Simulation summary

Within HSE, zirconium dodecaboride (Fm-3m, no. 225) (remark: without LO-TO splitting) is found to have a highest optical phonon frequency at Γ of 1126 1/cm. Experiment gives it a highest zone-centre phonon of 1090 cm⁻¹ (single crystal, polarised Raman scattering).

Al4Ni3Ru (P4/mmm, no. 123) was studied in PET-OMat-S (machine-learned potential) (remark: without LO-TO splitting), where its highest optical phonon frequency at Γ equals 418 1/cm.

C3H6N8 (P-1) was studied in rVV10 (remark: without LO-TO splitting), where its highest optical phonon frequency at Γ equals 3393 1/cm.

Sn5Ge10Pb (P3m1, no. 156) was studied in MACE-MPA-0 (machine-learned potential) (remark: without LO-TO splitting), where its highest optical phonon frequency at Γ equals 239 1/cm.